Calculated properties

r2SCAN+U predicts that Sr3PbNiO6 [R-3c] has a total magnetic moment per atom of 0.0 Bohr magnetons per atom.

r2SCAN+rVV10 gives C4H14MnN8O6 [P-1] a total magnetic moment per atom of 0.2 Bohr magnetons per atom.

r2SCAN+U predicts that LiCoF4 [P2_1/c] has a total magnetic moment per atom of 0.0 Bohr magnetons per atom.

r2SCAN+U predicts that CsCrV2O7 [P2/c] has a total magnetic moment per atom of 0.3 Bohr magnetons per atom.

r²SCAN predicts that FeNiAs [Pm] has a total magnetic moment per atom of 0.0 Bohr magnetons per atom.

r2SCAN+U predicts that Li2CoW2O8 [P-1] has a total magnetic moment per atom of 0.0 Bohr magnetons per atom.

r2SCAN+U predicts that TaVO4 [P2_1/c] has a total magnetic moment per atom of 0.0 Bohr magnetons per atom.

r2SCAN+U predicts that Ni2PdF6 [P-31m] has a total magnetic moment per atom of 0.2 Bohr magnetons per atom.

r²SCAN predicts that perovskite NaOsO3 has a total magnetic moment per atom of 0.0 Bohr magnetons per atom.

r2SCAN+U predicts that Sr2NbVO6 [I4/m] has a total magnetic moment per atom of 0.0 Bohr magnetons per atom.

r2SCAN+U predicts that Ca2MnFeO5 [Pnma] has a total magnetic moment per atom of 0.0 Bohr magnetons per atom.

r2SCAN+U gives calcite-type VBO3 [R-3c] a total magnetic moment per atom of 0.4 Bohr magnetons per atom. As measured, it has a saturation moment per atom of 0.362 μB (single crystal, static magnetisation).